{"compound": "akimotoite (MgSiO3)", "space_group": "R-3", "system": "(0001) surface, 9.1 Å film", "observed": "bulk MgSiO3 (enstatite, Pbca): band gap = 8.8 eV (300 K, normal-incidence specular reflectance)", "method": "TPSS", "theoretical smallest direct gap [eV]": 4.384}
{"compound": "(100)-oriented orthorhombic Hg1 Mg1 Te3 Zn1 surface", "space_group": "Imm2", "system": "11.2 Å thick", "method": "GGA-PBE", "theoretical smallest direct gap [eV]": 1.501}
{"compound": "triclinic S4 Se2 Sn3", "space_group": "P-1", "system": "free-standing 2D crystal, 2-layer slab", "method": "PBEsol+D3", "theoretical smallest direct gap [eV]": 1.135}
{"compound": "rhombohedral Al3 As3 B2 P2", "space_group": "R3m", "method": "GGA-PBE", "theoretical smallest direct gap [eV]": 0.625}
{"compound": "rock-salt LiCl", "space_group": "Fm-3m", "system": "(001) surface, 12.8 Å film", "observed": "bulk LiCl (Fm-3m): band gap = 9.4 eV", "method": "HSE06@PBE", "theoretical smallest direct gap [eV]": 7.143}
{"compound": "(010)-oriented orthorhombic ordered Sn0.5Ge0.5O2 surface", "space_group": "Cmmm", "system": "9.8 Å thick", "method": "PBE+D3(BJ)", "theoretical smallest direct gap [eV]": 0.865}
{"compound": "trigonal Ge1 Si5", "space_group": "P3m1", "method": "HSEsol", "theoretical smallest direct gap [eV]": 1.989}
{"compound": "(110)-oriented tetragonal Al1 O4 Ta1 surface", "space_group": "I4_1md", "system": "9.2 Å thick", "method": "LAK", "theoretical smallest direct gap [eV]": 3.749}